Computed values

Within r2SCAN meta-GGA, magnesium indium aluminum oxide (MgInAlO4) (R3m) is found to have a harmonic average of the effective mass of holes over crystal directions of 2.588 m₀.
lead zirconium niobium oxide (Pb2ZrNbO6) (P4/mmm) was studied in SevenNet-0 (machine-learned potential), where its second-order elastic constant C44 equals 41.28 GPa, its Poisson's ratio from the Hill-averaged bulk and shear moduli equals 0.338, its polycrystalline P-wave velocity equals 5.454 km s⁻¹, its v_t (polycrystal) equals 2.701 km s⁻¹ and its elastic Debye temperature θ_D equals 370.9 K.
niobium phosphide (NbP) (P-6m2) (+1.5% biaxial strain parallel to (0001), zero out-of-plane strain) was studied in GGA-PBEsol, where its average DOS within approximately ±0.2 eV of the Fermi level equals 0.275 states/eV per atom, its average v_F equals 3.172 10⁵ m/s, its E_strain equals 8.163 meV atom⁻¹ and its mean biaxial stress (tension positive) equals 5.637 GPa.
AlP2N3 (C2/m) was studied in rev-vdW-DF2, where its average P-site bond length (3 nearest neighbors) equals 1.751 Å.
Ca2NF (P-3m1) was studied in PBE+D3(BJ), where its theoretical bandgap equals 1.67 eV.
Within DFT-LDA, a 2D sheet of WSSe (remark: doubtful: it includes the strain energy of another functional's geometry) is found to have a ΔE_f of -0.79 eV/atom.
Within MACE-MPA-0 (machine-learned potential), TiSi2O6 (C2) is found to have a volume per atom of 15.2 Å³/atom.
Within PET-OMAD-S (machine-learned potential), beryllium lead arsenide (BePbAs2) (R3m) ([11-20] axis strained uniaxially by -1.2%) is found to have a volume per atom of 22.9 Å³/atom.
Within Stillinger-Weber (force field), wurtzite CdS (P63mc) is found to have a volume per atom of 24.8 Å³/atom. When CdS (P63mc) is measured, the volume is 25.12 Å³/atom (diffraction).
Within GGA-PBE, NbWAl10 (P312) (+2% biaxial strain in the (0001) plane) is found to have an E_strain of 8.959 meV atom⁻¹ and a mean biaxial stress (tension positive) of 4.323 GPa.
Within PET-OMat-S (machine-learned potential), Mg4MnN4 (P-43m) is found to have an isotropic shear modulus μ (Hill approximation) of 47.92 GPa, a polycrystalline Young's modulus (Hill) of 126.0 GPa, a second-order elastic constant C11 of 204.2 GPa, a second-order elastic constant C12 of 68.22 GPa, a second-order elastic constant C44 of 37.80 GPa and a Poisson's ratio from the Hill-averaged bulk and shear moduli of 0.315.
SnSi5C6 (P3m1) (-2.4% biaxial strain parallel to (0001), zero out-of-plane strain) was studied in GFN1-xTB (tight binding), where its theoretical smallest direct gap equals 2.411 eV.